| Formula | Symmetry | System | Functional | Remark | Result | measured |
|---|---|---|---|---|---|---|
| delta-tantalum nitride | Fm$\bar{3}$m, #225 | - | PET-OMAD-S (machine-learned potential) | without LO-TO splitting | maximum zone-center phonon frequency (no LO-TO splitting) 466 cm⁻¹ | - |
| CN$_{3}$Zr$_{4}$ | Cmmm, #65 | - | PBE | - | unit-cell edge length a 6.545 angstrom; b lattice parameter 9.249 angstrom; cell length c 3.272 angstrom; calculated density 7.025 g/cm3; average distance from each atom to its closest neighbor 2.304 angstrom; distance from zirconium to the closest atom in its first coordination shell 2.294 angstrom | - |
| HfSSe | Pm, #6 | under biaxial strain of -1.5% in the (001) plane | MACE-MPA-0+D3(BJ) (machine-learned potential) | - | V/N 22.1 Å3/atom | - |
| GeSi5 | Imm2 | +2% uniaxial strain along [001] | GW (G₀W₀@PBE) | - | computed smallest direct gap 1.618 eV | - |
| AlCd$_{2}$ | I4/mmm, #139 | - | PBEsol | - | lowest optical-branch frequency at the BZ center (negative for an imaginary mode) 89.60 cm⁻¹ | - |
| Y2Sc2InN5 | I4mm | +1% biaxial strain in the (001) plane | PBEsol | - | strain perpendicular to the (001) plane -0.746 % | - |
| Ge$_{3}$KP$_{3}$ | Pmc2$_{1}$, #26 | under biaxial strain of -1.2% in the (001) plane | LDA | - | V/N 23.5 Å3/atom | - |
| Ba$_{2}$BiO$_{6}$Ta | Amm2, #38 | - | MS2 | - | computed smallest direct gap 1.064 eV | Ba2BiO6Ta (R-3): band gap = 3.2 eV (film, 40 nm, optical absorption) |
| Sn2FeNbO6 | Amm2 | - | PBE | doubtful: the gap is so narrow that the bands may be inverted | hole effective mass (harmonic mean over directions) 0.513 m₀ | - |
| CrN$_{8}$Ti$_{7}$ | P$\bar{3}$m1, #164 | - | SevenNet-l3i5 (machine-learned potential) | - | formation energy per atom -1.41 eV atom⁻¹ | - |
| In$_{2}$N$_{5}$Sc$_{2}$Y | Imm2, #44 | under biaxial strain of +2% in the (001) plane | LDA | - | computed bandgap 0.95 eV | - |
| MoSSe | P3m1, #156 | under biaxial strain of +1.5% in the (0001) plane | HSE06@PBE | - | computed smallest direct gap 1.143 eV | - |
| GeIrPdSi | Pm, #6 | - | rev-vdW-DF2 | - | density of states within about 0.2 eV of the Fermi energy 0.191 states/eV per atom | - |
| KNO$_{2}$ (potassium nitrite) | Imm2, #44 | - | PBEsol+D3 | - | computed smallest direct gap 2.491 eV | - |
| PtS$_{4}$Sn | P3m1, #156 | under biaxial strain of -0.8% in the (0001) plane | LDA | doubtful | hole effective mass (harmonic mean over directions) 1.344 m₀ | - |
| rocksalt cesium chloride | Fm$\bar{3}$m, #225 | - | r2SCAN+D3(BJ) | without LO-TO splitting | maximum zone-center phonon frequency (no LO-TO splitting) 107 cm⁻¹ | CsCl (Pm-3m): highest zone-centre phonon = 101 cm⁻¹ (film, far-infrared transmission) |